GaAlO3 (R-3), +1.6% biaxial strain in the (0001) plane, other dimensions held
functional: HSE06@PBE
computed E_g: 5.1 eV
expt.: GaAlO3 (alloy, R-3c): band gap = 6.45 eV (film, XPS energy-loss onset)

trigonal AlGaPSb (#156), +3% biaxial strain in the (0001) plane
functional: PBEsol
V/N: 26 Å3/atom

triclinic Cd4AsPCl2 (#1)
functional: PBEsol
remark: doubtful: the gap is so narrow that the bands may be inverted
conduction-band effective mass: 0.09 m_e

FeIr3Sn4 (R3), +2.4% biaxial strain in the (0001) plane, other dimensions held
functional: RPBE
remark: not the ground state; doubtful: it includes the strain energy of another functional's geometry
elastic strain energy: -41.97 meV atom⁻¹

trigonal SnSi3 (#156)
functional: PET-OMAD-S (machine-learned potential)
remark: without LO-TO splitting
highest Γ-point phonon frequency: 443 cm⁻¹

trigonal Ga4In2As5Sb (#156), +2% uniaxial strain along [11-20]
functional: r2SCAN
V/N: 26 Å3/atom

tetragonal Ga6P5As (#115), +1% uniaxial strain along [100]
functional: PBEsol
computed E_g: 1.3 eV

trigonal HfWS2Se2 (#156)
functional: LDA
remark: doubtful: it includes the strain energy of another functional's geometry
formation energy: -1.0 eV atom⁻¹

cubic OsO3 (#221)
functional: LDA
V/N: 12 Å3/atom

rhombohedral ZnCs2SeSO6 (#166)
functional: PBEsol
remark: doubtful
reciprocal of the direction-averaged inverse hole effective mass: 6.957 m_e

monoclinic RuO4 (#15)
functional: r2SCAN+rVV10
V/N: 14 Å3/atom

Ge7C (C2/m), +0.75% biaxial strain in the (001) plane
functional: GFN1-xTB (tight binding)
V/N: 21 Å3/atom

NbW2MoS8 (P3m1), -1% biaxial strain in the (0001) plane
functional: PBE+D3(BJ)
a-axis lattice constant: 3.155 Å
c lattice constant: 24.11 Å
density ρ: 6.496 g/cm^3
mean NN distance: 2.412 Å
shortest Mo–neighbor distance in the first coordination shell: 2.400 Å
largest Mo–ligand distance in the first coordination shell: 2.400 Å

trigonal Mg4As2O9 (#147), P-3 order with 67% unlike pairs
functional: r2SCAN
remark: doubtful: it includes the strain energy of another functional's geometry
ΔE relative to the P-3c1 ordered structure (50% unlike pairs): 63.71 meV atom⁻¹

NbSnS3Se (P3m1)
functional: PBEsol
near-Fermi-level density of states (DOS, window half-width ≈ 0.2 eV): 0.421 states/eV per atom

monoclinic Ga4PAs2Sb (#8)
functional: PET-OMat-S (machine-learned potential)
formation energy: -0.3 eV atom⁻¹